Computed values

* magnesium chloride MgCl2 (space group #122): r2SCAN+rVV10 volume 26.6 Å³/atom; vs experiment: MgCl2 (P-3m1): volume 22.68 Å³/atom (diffraction)
* KNbTe2 (space group P31m), (10-10) surface: r2SCAN+rVV10 surface energy 0.39 J/m2
* Ho3N4OP (space group #140): DFT-r2SCAN density 9.50 g/cm³, energy above competing phases -16 meV/atom
* As5Bi2O48Pr11V6 (space group #5): DFT-r2SCAN density 5.29 g/cm³, energy above competing phases 27 meV/atom